Calculated properties

crystal & symmetry & system & experiment & method & remark & highest phonon wavenumber at q = 0 (without LO–TO splitting) [cm⁻¹] \\
\hline
rock-salt NaCl & Fm-3m & - & NaCl (Fm-3m): highest zone-centre phonon 164 cm⁻¹ (film, far-infrared transmission) & PBEsol & without LO-TO splitting & 167 \\
NiAg & I4$_1$/amd & - & - & PET-OMat-S (machine-learned potential) & without LO-TO splitting & 219 \\
TiMo2 & P-3m1 & - & - & MACE-MPA-0 (machine-learned potential) & without LO-TO splitting & 235 \\
ordered In$_{0.75}$Al$_{0.25}$N & P3m1 & - & - & PBEsol & without LO-TO splitting & 732 \\
ScGaN2 & R-3m & - & - & PBEsol & without LO-TO splitting & 638 \\
rock-salt TaC & - & biaxially strained by -0.5% in the (001) plane & - & PBEsol & without LO-TO splitting & 580 \\
CaB6 & Pm-3m & - & highest zone-centre phonon 1291 cm⁻¹ (13 K, Raman scattering) & PET-OMAD-S (machine-learned potential) & without LO-TO splitting & 1257 \\
CdZn$_2$SSe$_2$ & I$\bar{4}$m2 & - & - & PBEsol & without LO-TO splitting & 284 \\
AgAl & P$\bar{3}$m1 & - & - & PET-OMAD-S (machine-learned potential) & without LO-TO splitting & 321 \\
Ba$_2$MgWSe$_6$ & Fm$\bar{3}$m & - & - & PBEsol & without LO-TO splitting & 275 \\
cubic KTaO$_3$ & - & -3% uniaxial strain parallel to [001] & unstrained KTaO3 (Pm-3m): highest zone-centre phonon 546 cm⁻¹ (single crystal, 300 K, hyper-Raman scattering) & PBEsol & without LO-TO splitting & 644 \\
alpha-Hf & - & - & - & rev-vdW-DF2 & without LO-TO splitting & 79 \\
zinc-blende ZnS & - & external pressure of 10 GPa & ZnS (F-43m) at ambient pressure: highest zone-centre phonon 277 cm⁻¹ (Raman scattering at room temperature) & LDA & without LO-TO splitting & 342 \\
cubic SrF$_2$ & - & biaxially strained by -1.5% in the (110) plane & unstrained SrF2 (fluorite, Fm-3m): highest zone-centre phonon 383 cm⁻¹ (300 K) & PBEsol & without LO-TO splitting & 300 \\
RhNiAl$_2$ & P4/mmm & - & - & PET-OMAD-S (machine-learned potential) & without LO-TO splitting & 388 \\
AlB$_2$N$_2$P & I$\bar{4}$m2 & - & - & PBEsol & without LO-TO splitting & 937 \\